We ran DFT (r2SCAN) on Sc7BCl12 (R3) and found that its pressure derivative of the band gap is -8.7 meV/GPa, its computed dE_g/d ln V is 0.29 eV, its computed dE_g^dir/d ln V is -0.17 eV, its fractional change in magnetic moment per fractional change in volume is 2.04 and its bulk modulus is 32.9 GPa. We ran r2SCAN+rVV10 on Cd2HgS3 (Cmc2_1, No. 36) and found that its pressure derivative of the band gap is 31.8 meV/GPa, its computed dE_g/d ln V is -1.99 eV, its computed dE_g^dir/d ln V is -1.99 eV and its bulk modulus is 62.5 GPa. We ran DFT (r2SCAN) on AlF3 (P4/nmm) and found that its pressure derivative of the band gap is 60.7 meV/GPa, its computed dE_g/d ln V is -7.21 eV, its computed dE_g^dir/d ln V is -7.21 eV and its bulk modulus is 119 GPa. In the lab, AlF3 (R-3c) shows a bulk modulus of 53.06 GPa (powder, 295 K, diamond-anvil X-ray diffraction). When CrCuF6 (R-3, No. 148) is calculated with r2SCAN+U, the pressure derivative of the band gap is 7.4 meV/GPa, the computed dE_g/d ln V is -0.39 eV, the computed dE_g^dir/d ln V is -0.16 eV, the fractional change in magnetic moment per fractional change in volume is -0.06 and the bulk modulus is 52.2 GPa. When CsBa2Nb3O10 (P4/mmm) is calculated with DFT (r2SCAN), the pressure derivative of the band gap is -20.6 meV/GPa, the computed dE_g/d ln V is 1.70 eV, the computed dE_g^dir/d ln V is 1.56 eV and the bulk modulus is 82.6 GPa. When ordered Ga0.5Al0.5PO4 (C2, No. 5) is calculated with DFT (r2SCAN), the pressure derivative of the band gap is 59.4 meV/GPa, the computed dE_g/d ln V is -0.91 eV, the computed dE_g^dir/d ln V is -0.91 eV and the bulk modulus is 15.3 GPa. In the lab, Ga0.5Al0.5PO4 (alloy, C2221) shows a bulk modulus of 19 GPa (synchrotron X-ray diffraction in a diamond anvil cell). When Sn5O2(PO4)2 (P-1) is calculated with DFT (r2SCAN), the pressure derivative of the band gap is -153 meV/GPa, the computed dE_g/d ln V is 2.61 eV, the computed dE_g^dir/d ln V is 2.61 eV and the bulk modulus is 17.0 GPa. We ran DFT (r2SCAN) on alpha-PbAlO4B and found that its pressure derivative of the band gap is -72.5 meV/GPa, its computed dE_g/d ln V is 5.67 eV, its computed dE_g^dir/d ln V is 6.39 eV and its bulk modulus is 78.1 GPa. When Ba2LaMnSe5 (Cmc21) is calculated with r2SCAN+rVV10, the pressure derivative of the band gap is 10.7 meV/GPa, the computed dE_g/d ln V is -0.42 eV, the computed dE_g^dir/d ln V is -0.31 eV, the fractional change in magnetic moment per fractional change in volume is -0.02 and the bulk modulus is 38.6 GPa. When LiFeH2P2O6 (I-42d, No. 122) is calculated with r2SCAN+U, the pressure derivative of the band gap is 12.8 meV/GPa, the computed dE_g/d ln V is -0.64 eV, the computed dE_g^dir/d ln V is -0.65 eV, the fractional change in magnetic moment per fractional change in volume is 0.00 and the bulk modulus is 49.7 GPa. We ran DFT (r2SCAN) on NiAsF (P2_1, No. 4) and found that its pressure derivative of the band gap is -11.7 meV/GPa, its computed dE_g/d ln V is 1.13 eV, its computed dE_g^dir/d ln V is 1.59 eV, its fractional change in magnetic moment per fractional change in volume is 0.97 and its bulk modulus is 96.3 GPa. When Sr7Ir4O19 (P-1) is calculated with DFT (r2SCAN), the pressure derivative of the band gap is -10.0 meV/GPa, the computed dE_g/d ln V is 1.07 eV, the computed dE_g^dir/d ln V is 1.31 eV, the fractional change in magnetic moment per fractional change in volume is 0.38 and the bulk modulus is 107 GPa.